Compound, Space group, Method, Result, expt.
Rb₅Fe₃Cl₁₂, "P1, triclinic", r2SCAN+U+rVV10, calculated least direct gap 0.56 eV, -
KInSn2S6, Cmcm, HSE, calculated least direct gap 2.70 eV, -
CaTaF₇, "Imma, orthorhombic", r²SCAN, calculated least direct gap 5.44 eV, -
Ra₄SrUO₈, "C2, monoclinic", HSE, calculated least direct gap 3.51 eV, -
AgBI₄, "Cc, monoclinic", HSE, calculated least direct gap 3.50 eV, -
Si₃(NH₃)H₃NBr₆, "P1, triclinic", HSE, calculated least direct gap 5.50 eV, -
Y₃CuSnS₇, "P6₃, hexagonal", r2SCANh, calculated least direct gap 2.53 eV; calculated band gap with spin-orbit coupling 2.52 eV; density 4.37 g/cm³; energy above competing phases 10 meV/atom, "density 4.468 g/cm³ (hexagonal, calculated from X-ray cell)"
CdSnO₃, "Pnma, orthorhombic", r²SCAN, calculated least direct gap 1.62 eV, band gap 3.0 eV (powder)
elpasolite Rb₂NaCoF₆, -, r2SCAN+rVV10, calculated least direct gap 2.52 eV, -
Sc2Ga2Te5, P3m1, HSE, calculated least direct gap 1.38 eV, -
Cs₂RhTlH₆, "Fm3̄m, cubic", HSE, calculated least direct gap 2.54 eV, -
Ti₂RhIrBi₂, "I4̄2d, tetragonal", HSE, calculated least direct gap 1.45 eV, -